compound  symmetry  case  method  theoretical minimum vertical band gap [eV]  measured
ZnMgTe2  P3m1  -  HSE06@PBE  2.142  -
zinc-blende boron monophosphide  -  (110) slab, 14.4 Å thick film  hybrid DFT (HSE06)  2.174  BP (F-43m): smallest direct gap = 4.25 eV (film, photo- and electroreflectance)
Bi2Sb2S3Te3  C2/m  -  revTPSS  0.163  -
SnPtS4  C2/m  sheet, 1 layer  PBE+D3(BJ)  1.760  -
InGaN2  Pmc21  -  DFT (PBEsol)  0.492  In0.5Ga0.5N (alloy, wurtzite, P63mc): band gap = 1.75 eV (film, 295 K, optical absorption)
zirconium titanate  Pmma  (100) slab, 3.9 Å thick film  DFT (r2SCAN)  3.575  bulk ZrTiO4 (alloy, Pbcn): band gap = 3.65 eV (diffuse reflectance at room temperature)
wurtzite indium(III) nitride  -  -  B3LYP  0.923  band gap = 0.7 eV (300 K, direct)
alpha-cristobalite-like carbon dioxide  P4_12_12  (001) slab, 4.2 Å thick film  DFT (r2SCAN)  6.048  -